Simulation summary

Within GGA-PBEsol, MgInAl in P4/nmm is found to have a volume of 20.9 Å³/atom.
Within r2SCAN meta-GGA, IrRhZnIn in P-43m is found to have a volume of 15.0 Å³/atom.
Ca2Ir2Ga in Immm was studied in GGA-PBEsol, where its volume equals 20.0 Å³/atom.
Within MACE-MPA-0 (machine-learned potential), HfTiAu10Zn8 in I4/mmm is found to have a volume of 16.6 Å³/atom.
AgAlSiTeSe3 in P1 was studied in r2SCAN meta-GGA, where its volume equals 26.4 Å³/atom.
Ag4TaNb3O12 in Im-3m was studied in SevenNet-l3i5 (machine-learned potential), where its volume equals 13.0 Å³/atom.
Within GGA-PBEsol, BaZnO2 (barium zinc oxide) in Pnma is found to have a volume of 15.9 Å³/atom. When BaZnO2 (P3121) is measured, the volume is 17.00 Å³/atom (diffraction).
Within r2SCAN meta-GGA, Ti2Mo2Rh in I4/mmm is found to have a volume of 15.3 Å³/atom.
Within r2SCAN-L, Ta3W3Si2Ge in P-62m is found to have a volume of 15.7 Å³/atom.
Within SevenNet-l3i5+D3(BJ) (machine-learned potential), Ca4BiSb3Se8F4 in I4mm is found to have a volume of 22.5 Å³/atom.
Within r2SCAN meta-GGA, PbF3 in Fm-3m is found to have a volume of 22.8 Å³/atom.
Within r2SCAN meta-GGA, SrLa4Pt4 in I4/m is found to have a volume of 30.8 Å³/atom.
Mg2GaSbN4 in Pmc21 was studied in r2SCAN meta-GGA, where its volume equals 12.9 Å³/atom.
GaAl7Sb2As6 in Pmm2 was studied in GGA-PBEsol, where its volume equals 24.4 Å³/atom.
SnTe3 in P4/mmm was studied in DFT-LDA, where its volume equals 31.0 Å³/atom.
HfTi3As2P2 in P3m1 was studied in GGA-PBEsol, where its volume equals 16.4 Å³/atom.